crystal & symmetry & case & functional & remark & result & experiment \\
\hline
tetragonal Cu4NiPt2Rh & I4/mmm, no. 139 & -1.5% equibiaxial strain in (001) & r²SCAN & - & density of states within about 0.2 eV of the Fermi energy 1.236 states/eV per atom; E(ε) − E(0) 3.017 meV/atom; mean in-plane stress σ_∥ (positive = tensile) -2.731 GPa & - \\
rhombohedral ordered Cd0.2Hg0.4Zn0.4S & R3m, no. 160 & - & Stillinger-Weber (force field) & - & average volume per atom 22.8 Å³/atom & - \\
triclinic Nb2O6Sc & P-1, no. 2 & - & MACE-MPA-0 (machine-learned potential) & - & enthalpy of formation -2.97 eV/atom & - \\
thortveitite-type Sc2Ge2O7 & C2/m & - & PBEsol & - & median photon energy of the optical transitions 8.471 eV & - \\
monoclinic C14H8S2 & P21/c, no. 14 & - & r²SCAN+D3(BJ) & doubtful: two programs disagree under rVV10 & cell parameter along the c axis 7.876 Å & a = 11.809, b = 5.854, c = 7.96 Å (single crystal, 123 K, single-crystal X-ray diffraction, on the paper's own axes) \\
rhombohedral Ag2Br6Te & R-3, no. 148 & 67% unlike-species pairs, R3 ordering & r²SCAN+D3(BJ) & - & ΔE relative to the R-3 ordered structure (67% unlike pairs) 0.010 meV/atom & - \\
UCo2In & Fm-3m & - & r²SCAN+SOC & doubtful & magnetic moment 0.09 μB/atom & - \\
hexagonal Cu4NiSr & P-6m2, no. 187 & - & PET-OMat-S (machine-learned potential) & - & enthalpy of formation -0.08 eV/atom & - \\
tetragonal Ge2Pt2Y & P4/nmm, no. 129 & at 6 GPa & r²SCAN-L & - & density of states within about 0.2 eV of the Fermi energy 0.505 states/eV per atom & - \\
cubic FeKO6Ta2 & Fm-3m, no. 225 & - & MACE-MPA-0 (machine-learned potential) & not the ground state & average volume per atom 13.0 Å³/atom & - \\
rock salt lanthanum antimonide & Fm-3m, no. 225 & - & PBEsol & - & density of states within about 0.2 eV of the Fermi energy 0.155 states/eV per atom; mean magnitude of the group velocity on the Fermi surface 4.988 10⁵ m/s & - \\
orthorhombic InKS2 & Pna21, no. 33 & - & HSE06 & - & calculated E_g 3.15 eV & - \\
D022-type trinickel aluminide & - & - & PBEsol & doubtful: the average over energy may be far from the value at the Fermi level itself, and can even change the other way & density of states within about 0.2 eV of the Fermi energy 1.269 states/eV per atom & - \\
monoclinic As3LiO8 & C2/m, no. 12 & +1.5% equibiaxial strain in (001) & CHGNet 0.3.0 (machine-learned potential) & - & E(ε) − E(0) 2.747 meV/atom; mean in-plane stress σ_∥ (positive = tensile) 2.388 GPa & - \\
GeSi5 & Fmm2 & - & PBEsol & doubtful: the gap is so narrow that the bands may be crossed or inverted & calculated E_g 0.06 eV & - \\
PtCo5Al6 & Cmmm & at 2 GPa & r²SCAN & - & longest Co–X distance (X = first-shell neighbor) 2.879 Å; volume change -1.053 % & - \\